DFT results

formula & symmetry & case & functional & remark & atomic volume [Å³ per atom] & experiment \\
\hline
PbCdSnTe3 & P3m1 & - & HSE06 hybrid DFT & - & 32 & - \\
AgInGeSe$_{4}$ & I$\bar{4}$ & uniaxial strain ε = +1% along [001] & GGA-PBEsol & - & 25 & - \\
BaMgZrSe$_{4}$ & P4/nbm & - & GGA-PBEsol & - & 31 & - \\
ordered In$_{0.75}$Al$_{0.25}$As & R3m & - & DFT-LDA & - & 26 & - \\
Cl & P2$_{1}$/c & - & HSE06+D3 & doubtful: it relaxed to a cell whose proportions differ from the given one's by over 8% & 33 & Cl (Cmce): volume = 28.35 Å³/atom (100 K, diffraction) \\
TaTi$_{2}$N$_{3}$ & Amm2 & - & HSE06 hybrid DFT & - & 10 & - \\
Ti$_{5}$Mo$_{3}$ & Cmmm & - & SevenNet-0 (machine-learned potential) & - & 16 & - \\
PdGe & R$\bar{3}$m & - & r2SCAN+SOC & - & 17 & PdGe (Pnma): volume = 15.75 Å³/atom (diffraction) \\
ordered Cd$_{0.25}$Hg$_{0.75}$Te & I$\bar{4}$2m & - & DFT-LDA & - & 34 & - \\
ZrV$_{2}$Mo$_{3}$ & P2/m & - & SevenNet-0 (machine-learned potential) & - & 16 & - \\
CsRbTeF6 & P3 & -1% biaxial strain in the (0001) plane & DFT-LDA & - & 17 & - \\
TaNb$_{2}$CN$_{2}$ & Cm & - & GGA-PBEsol & - & 11 & - \\
NiRe$_{2}$O$_{8}$ & P$\bar{3}$m1 & (0001) plane strained biaxially by +3% & LDA+U & - & 15 & - \\
Sb4Se3 & R-3m & -2% uniaxial strain along [1-100] & DFT-LDA & - & 26 & - \\
Ta2NbAu & P4/mmm & - & r2SCAN+SOC & - & 18 & - \\
ordered ZnS$_{0.5}$Se$_{0.5}$ & P$\bar{4}$m2 & at 1.5 GPa & DFT-LDA & - & 20 & - \\
ZrN & P$\bar{6}$2m & (0001) plane strained biaxially by -1.2% & HSE06 hybrid DFT & - & 13 & unstrained ZrN (Fm-3m): volume = 11.99 Å³/atom (diffraction) \\
Ba$_{2}$Cu & Amm2 & - & PET-OMat-S (machine-learned potential) & - & 44 & - \\
SnGeSi4 & P3m1 & - & r2SCAN+rVV10 & - & 23 & - \\
LaRh$_{2}$Si$_{2}$N & I4/mmm & (100) plane strained biaxially by +3% & GGA-PBEsol & - & 16 & - \\
AuBiS2 & R-3m & -1.5% biaxial strain in the (0001) plane & HSE06 hybrid DFT & - & 28 & - \\
ordered AlAs$_{0.5}$Sb$_{0.5}$ & P$\bar{4}$m2 & - & PBEsol+D3(BJ) & - & 25 & - \\
MnTiF$_{6}$ & P$\bar{1}$ & - & GGA-PBEsol & - & 15 & - \\
Ir2CdAl & P4/mmm & - & BLYP & - & 16 & - \\
MgTa2O6 & P42/mnm & +0.8% uniaxial strain along [110] & rMS-RPBEl & - & 12 & unstrained MgTa2O6 (P42/mnm): volume = 11.38 Å³/atom (diffraction) \\
fluorite-type CoSi2 & Fm-3m & -1% uniaxial strain along [111] & CHGNet 0.3.0 (machine-learned potential) & - & 13 & unstrained CoSi2 (Fm-3m): volume = 12.87 Å³/atom (diffraction) \\
Ta2Nb2CN & P3m1 & -2% biaxial strain in the (11-20) plane & HSE12s+SOC & - & 13 & - \\
GeSiC & P3m1 & - & r2SCAN meta-GGA & - & 14 & - \\
chalcopyrite MgSiAs$_{2}$ & - & - & DFT-LDA & - & 23 & - \\
Rh2ZnAl & Fm-3m & - & HSE06 hybrid DFT & - & 13 & - \\
SO$_{2}$ & Aea2 & at 2 GPa & DFT-LDA & - & 14 & SO2 (Aea2) at ambient pressure: volume = 18.45 Å³/atom (143 K, diffraction) \\
WRuNi2 & Cmmm & - & GAM & - & 13 & - \\